Simulation summary

At the PBEsol level, monoclinic Co2Fe4Ni3 (C2/m, #12) (constrained to the Co2Pt4Ni3 lattice) shows a total magnetic moment per atom of 1.83 μB/atom.
According to PBEsol, rhombohedral Co4PtRh3 (R3m, #160) (pressurized to 5 GPa) has a total magnetic moment per atom of 0.94 μB/atom.
At the PBEsol level, orthorhombic Mn5Co6Si (Immm, #71) (biaxial ε∥ = +1.5%, (001) plane) shows a total magnetic moment per atom of 1.75 μB/atom.
At the PBEsol+SOC level, Ti2PtAl3 (P63/mmc) (+3% biaxial strain in the (0001) plane, other dimensions held) (remark: doubtful) shows a total magnetic moment per atom of 0.20 μB/atom.
At the HISS level, cubic Pt7Co (Fm-3m, #225) (constrained to the Ru7Co lattice) shows a total magnetic moment per atom of 0.61 μB/atom.
At the r2SCAN+rVV10 level, cubic FeCu7 (Fm-3m, #225) (remark: not the ground state) shows a total magnetic moment per atom of 0.37 μB/atom.
According to r2SCAN, rhombohedral Co4ZnSi3 (R3, #146) (biaxially strained by -2.4% in the (0001) plane, cell otherwise fixed) has a total magnetic moment per atom of 0.26 μB/atom.
According to r2SCAN+rVV10, tetragonal Co6PtPd (P4/mmm, #123) has a total magnetic moment per atom of 1.53 μB/atom.
According to PBEsol, Ti2CrN3 (I4/mmm) (-2.25% biaxial strain in the (001) plane, other dimensions held) has a total magnetic moment per atom of 0.31 μB/atom.
At the r2SCAN level, tetragonal CrCoPt6 (P4mm, #99) shows a total magnetic moment per atom of 0.00 μB/atom.
According to optPBE-vdW, orthorhombic Cr4C3O (Cmmm, #65) has a total magnetic moment per atom of 0.95 μB/atom.
According to HISS, C15 ZrFe2 (constrained to the NpFe2 lattice) has a total magnetic moment per atom of 1.23 μB/atom. Experiment gives ZrFe2 (Fd-3m) a net moment of 1.15 μB/atom (at 4.2 K, from the saturation magnetisation, on a single crystal).